Simulation summary

When TlAlPAs(11-20) in P3m1 (12.3 Å film) is calculated with r2SCAN, the VBM depth below vacuum is 4.99 eV. When a (11-20) slab of InGaZnO4 (IGZO) in R3m (8.2 Å film) is calculated with LDA, the VBM depth below vacuum is 6.34 eV. We ran HSE06@PBE on the (001) surface of rock-salt MgSe in Fm-3m (16.3 Å film) and found that its VBM depth below vacuum is 5.82 eV. We ran LDA on an atomically thin sheet of InTe (indium monotelluride) in P63/mmc (1 layer) and found that its VBM depth below vacuum is 5.64 eV. When CuGaSSe(11-20) in P3m1 (5.9 Å film) is calculated with PBE, the VBM depth below vacuum is 5.17 eV. When the (100) surface of BaSrTiHfO6 in I-4 (8.5 Å film) is calculated with PBEsol, the VBM depth below vacuum is 6.02 eV. We ran LDA on GaBP2(11-20) in R3m (7.0 Å film) and found that its VBM depth below vacuum is 5.57 eV. Measurements on WS2 (R3m) find an ionisation energy of 5.74 eV (film, 1 layer). We ran rev-vdW-DF2 on a sheet of WS2 in P63/mmc (2 layers) and found that its VBM depth below vacuum is 5.43 eV. We ran SCAN on an atomically thin sheet of SnGe3N2Br2 (remark: doubtful) and found that its VBM depth below vacuum is 5.61 eV. When an atomically thin sheet of Sb2SSeTe in R3m (1 layer) is calculated with r2SCAN+rVV10 (remark: doubtful), the VBM depth below vacuum is 5.65 eV. We ran HSE06@PBE on the (10-10) surface of Cs2ClBr in R-3m (8.9 Å film) and found that its VBM depth below vacuum is 6.07 eV. When Mg3Zn2O5(0 0 1) in Immm (22.7 Å film) is calculated with PBE0@PBE, the VBM depth below vacuum is 7.56 eV.